Simulation summary

Within r²SCAN, LaNiGe2 (R-3m) is found to have a bulk resistivity at room temperature of 19 μΩ·cm.
B11 TiAu (P4/nmm) was studied in GGA-PBEsol, where its bulk resistivity at room temperature equals 15 μΩ·cm.
Rh3In (P63/mmc) was studied in r²SCAN, where its bulk resistivity at room temperature equals 18 μΩ·cm.
Within r²SCAN, platinum (Pt) (+1% uniaxial deformation along [001]) is found to have a bulk resistivity at room temperature of 10 μΩ·cm. Experimentally, unstrained Pt (Fm-3m) has a resistivity of 9.8 μΩ cm (annealed).
Ta2WMoP4 (P-6m2) was studied in GGA-PBEsol, where its bulk resistivity at room temperature equals 15 μΩ·cm.
Within r²SCAN, TaTiCN (Imm2) is found to have a bulk resistivity at room temperature of 125 μΩ·cm.
Within GGA-PBEsol, W6IrAl (Pm-3) is found to have a bulk resistivity at room temperature of 83 μΩ·cm.
Within GGA-PBEsol, Zr4MgSn (I422) is found to have a bulk resistivity at room temperature of 97 μΩ·cm.
MgTaPt2 (P4/mmm) was studied in r²SCAN, where its bulk resistivity at room temperature equals 10 μΩ·cm.
Within r²SCAN, Li2BaMg2Ga2 (R-3m) is found to have a bulk resistivity at room temperature of 44 μΩ·cm.
MgScRu (P-62m) was studied in GGA-PBEsol, where its bulk resistivity at room temperature equals 40 μΩ·cm.
V3Nb3Pt2 (R32) was studied in GGA-PBEsol (remark: doubtful), where its bulk resistivity at room temperature equals 237 μΩ·cm.
Hf2Zr3In (P4/mmm) was studied in GGA-PBEsol, where its bulk resistivity at room temperature equals 56 μΩ·cm.
MgRh2Zn (Fm-3m) (at the lattice parameters of MgRh2Si) was studied in GGA-PBEsol, where its bulk resistivity at room temperature equals 6 μΩ·cm.
Within r²SCAN, HfTa2W3 (Amm2) (at the lattice parameters of TiTa2W3) is found to have a bulk resistivity at room temperature of 13 μΩ·cm.
AlZnSn (P63mc) was studied in GGA-PBEsol, where its bulk resistivity at room temperature equals 19 μΩ·cm.
BaLaAu2As2 (P-3m1) was studied in r²SCAN, where its bulk resistivity at room temperature equals 153 μΩ·cm.
Mg2RuCd (Imm2) (at the lattice parameters of Mg2RuIn) was studied in GGA-PBEsol, where its bulk resistivity at room temperature equals 22 μΩ·cm.
Within r²SCAN, LaCuGa2Al (I-4m2) is found to have a bulk resistivity at room temperature of 19 μΩ·cm.
TiHfSb (I4mm) (at the lattice parameters of TiNbSb) was studied in GGA-PBEsol, where its bulk resistivity at room temperature equals 36 μΩ·cm.
MoP2 (C2/m) was studied in GGA-PBEsol, where its bulk resistivity at room temperature equals 45 μΩ·cm. In the lab, MoP2 (orthorhombic Cmc21) shows a resistivity of 25.78 μΩ cm (single crystal, 300 K, four-probe resistivity).
Within GGA-PBEsol, V6RuMo (P4/mmm) is found to have a bulk resistivity at room temperature of 10 μΩ·cm.
MgY4Ga3 (P4/mmm) was studied in GGA-PBEsol, where its bulk resistivity at room temperature equals 38 μΩ·cm.
Ru2IrNi2Al5 (P4mm) was studied in GGA-PBEsol, where its bulk resistivity at room temperature equals 13 μΩ·cm.